compound & space group & system & theory & remark & result & lab value \\
\hline
SnO$_2$ & #132 & - & r2SCAN+rVV10 & - & calculated density 5.20 g/cm^3; decomposition energy ΔE$_d$ (compound minus competing phases) 754 meV/atom; E$_{coh}$ 4.25 eV atom⁻¹ & SnO2 (P42/mnm): cohesive energy = 4.7714 eV per atom (enthalpy of atomisation at 298.15 K); SnO2 (tetragonal, P42/mnm): density = 6.9 g/cm³ \\
(NO)(BF$_4$) & #19 & - & r2SCAN+rVV10 & - & mean atomic volume 11.2 Å³ per atom & - \\
VMoO$_5$ & #85 & - & r2SCAN+U+rVV10 & - & largest site-resolved magnetic moment 0.67 μ_B; magnetic polarization J 0.00 T; magnetic energy difference ΔE = E$_{other}$ − E$_{FM}$ (lowest-energy other order) -8 meV per magnetic atom & ordered moment = 0.41 μB (for V, 2 K, neutron powder diffraction) \\
V$_6$Si$_5$ & #72 & - & r2SCAN & - & mean atomic volume 12.9 Å³ per atom & volume = 13.22 Å³/atom (diffraction) \\
(201) Ni$_3$Rh$_8$ surface & #12 & - & r2SCAN & - & surface energy σ 2.56 J/m² & - \\
(102) gamma-SeO$_2$ surface & #26 & - & r2SCAN+rVV10 & perhaps lowered by a distortion & surface energy σ 0.73 J/m² & - \\
CdSbP & P41 & - & HSE06 & - & mean atomic volume 29.3 Å³ per atom & - \\
pilsenite (Bi4Te3) & R-3m & - & r2SCAN+D4 & - & calculated density 8.27 g/cm^3; decomposition energy ΔE$_d$ (compound minus competing phases) -6 meV/atom; Fermi-level density of states 0.02 per eV per atom & density = 8.45 g/cm³ (pilsenite) \\
BeZnSnGeAs$_4$ & #82 & - & HSE06 & - & calculated smallest direct gap 1.46 eV & - \\
LiIn3GaP3TeS & Imm2 & - & HSE06 & - & calculated energy gap 1.09 eV & - \\
TiFeCoAl & F-43m & temperature: 300, bands: hse06, carriers: electrons, doping: 19 & r2SCAN's bands fitted to HSE06's (with spin-orbit coupling) & - & E$_g$ used (HSE06+SOC) 1.43 eV & - \\
In$_2$Se$_3$ & #8 & - & HSE06 & - & calculated energy gap 1.23 eV & In2Se3 (alpha (3R), rhombohedral layered, R3m): band gap = 1.25 eV (300 K, scanning tunnelling spectroscopy) \\